DFT results

- 3R-WS2 [R3m], +4.5% shear strain between [1-100] and [11-20]: GFN1-xTB (tight binding) calculated E_gap 1.82 eV [experimental value: unstrained WS2 (3R, R3m): optical gap = 2.07 eV]
- LuY4 [I4/m], on the lattice of LaY4: HSE06 calculated E_gap 0.00 eV
- Cs2Na3LiAsP [Pm]: r2SCANh calculated E_gap 1.18 eV
- Ta₂Nb₃Mn [#166]: PBEsol calculated E_gap 0.00 eV
- In₂GaAsBi₂ [#8], keeping the In₂GaAsSb₂ lattice: PBEsol+D3(BJ) calculated E_gap 0.00 eV
- TiSi₄C₅ [#82]: r2SCANh calculated E_gap 2.74 eV
- K2CaTa2O7 [I4/mmm]: r2SCAN+D3(BJ) calculated E_gap 2.60 eV
- rock-salt CdSe: HSEsol calculated E_gap 0.23 eV [experimental value: CdSe (P63mc): band gap = 1.8 eV (295 K)]
- Cd₄SnSe₂Te₃ [#160], keeping the Pb₄SnSe₂Te₃ lattice: HISS calculated E_gap 0.56 eV
- CsKLi2O2 [Cm], on the lattice of CsKIn2O2: DD-r2SCANH calculated E_gap 3.97 eV
- Al5P3As2 [R3m], +2.4% biaxial strain in the (0001) plane: HSE06 calculated E_gap 2.07 eV
- Nb₂RhNiCu₂Al₂ [#115]: HSE06 calculated E_gap 0.00 eV
- ordered SrS₀.₅Se₀.₅ [#160]: PBEsol calculated E_gap 2.24 eV
- LaPtSi3 [Fmm2]: PBEsol calculated E_gap 0.00 eV
- SrPbSe₂ [#166]: PBEsol calculated E_gap 1.37 eV
- thortveitite-type Sc₂Si₂O₇: HSE06 calculated E_gap 6.39 eV
- Pd₃Au [#139], under 4 GPa: r2SCAN calculated E_gap 0.00 eV
- ordered Ta₀.₅Nb₀.₅C [#187]: r2SCAN+SOC calculated E_gap 0.00 eV
- InGa2Te2Se [Cm], -3% biaxial strain in the (001) plane: rVV10 calculated E_gap 0.63 eV
- Sr₂Zn₂Sb₂O [#194]: HSE06 calculated E_gap 1.15 eV
- ZnTiN₂ [#156]: LC-ωPBE calculated E_gap 6.87 eV
- Al₂InP₃ [#182], ε_biax = -3.6% in the (101̄0) plane, all other strains zero: r2SCAN calculated E_gap 0.00 eV
- CaH4S2Br2 [C2/m]: HSE06 calculated E_gap 5.25 eV
- ordered Ga₀.₂₅Al₀.₇₅N [#156]: evGW0@PBEsol calculated E_gap 5.10 eV [experimental value: Ga0.25Al0.75N (alloy, wurtzite, P63mc): band gap = 5.25 eV (film, 300 K, deep-UV photoluminescence)]
- SrThBr₆ [#148], (0001) plane strained biaxially by -1%: B1WC calculated E_gap 5.42 eV
- KScSeTe [#160]: HSE06 calculated E_gap 1.70 eV
- roquesite (CuInS₂), (100) plane strained biaxially by -2%: HSE06 calculated E_gap 1.30 eV [experimental value: unstrained CuInS2 (I-42d): band gap = 1.5 eV (optical absorption and thermoreflectance)]
- CrPdFe₃Ni [#160]: PBEsol (remark: doubtful) calculated E_gap 0.00 eV
- Ca2DyO3 [P-3m1]: PBEsol+SOC calculated E_gap 0.00 eV
- Na2HfAs2 [P-3m1], on the lattice of Na2ThAs2: M06-SX calculated E_gap 0.82 eV
- Ti₄Si₃GeSe₄ [#121], keeping the Ti₄Si₃GeTe₄ lattice: PBEsol calculated E_gap 0.00 eV
- COS [#160], under 1.5 GPa: rVV10 calculated E_gap 4.17 eV